Computed values

Calculations on tetradymite-type Bi$_2$Te$_2$Se with GW (G₀W₀@r²SCAN) yield a calculated largest gap near E$_F$ of 0.606 eV and a calculated occupied-unoccupied gap of 0.606 eV. Experiment gives it a band gap of 0.3 eV (kawazulite, rhombohedral tetradymite-type, single crystal, 295 K, infrared reflectance with Kramers-Kronig analysis).